DFT results

ordered Sn₀.₅Si₀.₅ [F4̄3m], Ge_Sn, 1 in every 16 substituted
functional: LDA
remark: doubtful: it includes the strain energy of another functional's geometry
substitution energy E_sub: -0.10 eV

AlGaO₃ (100) [Pmn2₁], d_slab = 9.2 Å
functional: PBE+D3(BJ)
remark: doubtful: the cells may differ in a second way, such as a distortion that only some of them made, so their differences needn't come from the stated change
calculated bandgap energy: 2.55 eV
lab value: AlGaO3 (alloy, R-3c): band gap 6.45 eV (film, XPS energy-loss onset)

In2TeSe [P63mc]
functional: MACE-MPA-0+D3(BJ) (machine-learned potential)
modulus of rigidity (Hill average): 10.68 GPa
modulus of elasticity (Hill average): 28.01 GPa
C11: 49.79 GPa
C12: 19.19 GPa
C13: 12.20 GPa
C33: 39.18 GPa

SSb₂Te₂ (010) [C2/m], d_slab = 4.1 Å
functional: PBE
surface energy γ: 0.08 J/m2

gold [Fm3̄m]
functional: PBE
density of states within about 0.2 eV of the Fermi energy: 0.285 states/eV per atom
Fermi-surface average of v_F: 13.33 10⁵ m/s

MoN₂Zr [P6̄m2], Hf_Zr, Hf doping level: 25%
functional: PBEsol
density of states within about 0.4 eV of the Fermi energy: 0.528 states/eV per atom

Sb₃ScSeTe₂ (112̄0) [R3m], d_slab = 4.2 Å
functional: PBE
remark: doubtful
density of states within about 0.2 eV of the Fermi energy: 0.302 states/eV per atom

Nb₂Re₂ScTa [Imm2]
functional: r2SCAN
V/N: 17.9 A^3/atom

AsCuSiZr [P4/nmm], neutral Si_Cu, relative to the pure elements, supercell of 32 atoms
functional: SevenNet-0 (machine-learned potential)
E_f: 1.10 eV

ordered Mg₀.₂₅Zn₀.₇₅F₂ [Immm]
functional: SevenNet-l3i5+D3(BJ) (machine-learned potential)
bulk modulus K: 102 GPa

rock-salt sodium fluoride, Cl_F, 1 in every 16 substituted
functional: PBE
remark: doubtful: it includes the strain energy of another functional's geometry
substitution energy E_sub: 2.44 eV

fcc Ca [Fm-3m], (110) surface, 17.4 Å film
functional: PBEsol
E_vac − E_F: 2.86 eV
lab value: Ca (Fm-3m): work function 2.9 eV (approximate)

Mg3P2 [Pn-3m], (111) surface, 3.5 Å film
functional: PBE+D3
remark: doubtful: it includes the strain energy of another functional's geometry
surface energy γ: 0.80 J/m2

LaPd2Sb2 [P4/nmm], (100) surface, 4.7 Å film
functional: r2SCAN
E_vac − E_F: 4.39 eV

TaWN2 [Cm]
functional: r2SCAN
density of states within about 0.2 eV of the Fermi energy: 0.495 states/eV per atom

beta-germanium nitride (0001), d_slab = 7.7 Å
functional: PBEsol
E_vac − E_VBM: 6.00 eV

beta-silicon nitride, neutral V_Si, cell size N_atoms = 42
functional: PBEsol
remark: doubtful: the moment doesn't fit the electron count, so bands are partly filled on this k-mesh
net μ_spin per cell: 3.6 Bohr magnetons
largest local magnetic moment (spin contribution): 0.665 Bohr magnetons

AlAs₂In₂Sb (010) [Imm2], d_slab = 8.6 Å
functional: HSE06
EA: 3.74 eV

Al4PSb3 [Pmm2]
functional: r2SCAN
highest phonon frequency at q = 0 for the cell used in the calculation: 397.2 1/cm

ordered Si₁.₅Ge₀.₅C [I4̄m2]
functional: MACE-MPA-0 (machine-learned potential)
remark: doubtful: it relaxed to a cell whose proportions differ from the given one's by over 8%
modulus of rigidity (Hill average): 65.56 GPa
modulus of elasticity (Hill average): 170.7 GPa
C11: 243.8 GPa
C12: 69.62 GPa
C13: 111.0 GPa
C33: 226.0 GPa

boron nitride [P6̄m2], nanosheet, 2 ML
functional: r2SCAN+rVV10
calculated bandgap energy: 5.07 eV
lab value: BN (P-6m2): optical gap 5.83 eV (film, 1 layer, UV-vis absorption)

ordered In₀.₅Ga₀.₅Te [P6₃mc], nanosheet, 3 ML
functional: r2SCAN+D3(BJ)
cleavage energy: 0.25 J/m2

ordered Hf₀.₄Zr₀.₆N (010) [Immm], d_slab = 6.8 Å
functional: PBEsol
surface energy γ: 1.65 J/m2

tantalum digermanide [P6₂22]
functional: PBEsol
V/N: 15.8 A^3/atom
lab value: volume 15.79 Å³/atom (diffraction)

CeS₂Ti (112̄0) [R3̄m], d_slab = 7.5 Å
functional: PBEsol
mean nearest-neighbour (NN) spacing: 2.466 Å
film thickness t from the outermost nuclear positions: 5.827 Å
separation of the closest pair of atoms: 2.288 Å

ordered PdGe₀.₅Si₀.₅ [Pmc2₁]
functional: MACE-MPA-0 (machine-learned potential)
remark: without LO-TO splitting
highest phonon wavenumber at q = 0 (without LO–TO splitting): 298 1/cm

LiNbS3 [R3c], (11-20) surface, 12.6 Å film
functional: HSE06@PBE
calculated smallest valence-to-conduction band gap at the same k-point: 1.898 eV

ordered Mg₀.₅Hg₀.₅S (112̄0) [R3m], d_slab = 8.3 Å
functional: PW91
remark: doubtful: it includes the strain energy of another functional's geometry
surface energy γ: 0.35 J/m2

strontium hydride bromide (100) [P4/nmm], d_slab = 6.3 Å
functional: HSE06@PBE
E_vac − E_VBM: 6.02 eV

PtSi₂Ti (100) [Pmn2₁], d_slab = 6.1 Å
functional: PBE
surface energy γ: 1.07 J/m2

ordered MgCrPBr₀.₇₅Cl₀.₂₅ [Imm2]
functional: PBEsol
magnetization M: 1.00 μB/atom

MoSSe [P6̄m2], vanadium at the molybdenum position (next to 6 S), 1 in every 8 substituted
functional: vdW-DF-cx
remark: doubtful: it includes the strain energy of another functional's geometry
substitution energy E_sub: -0.09 eV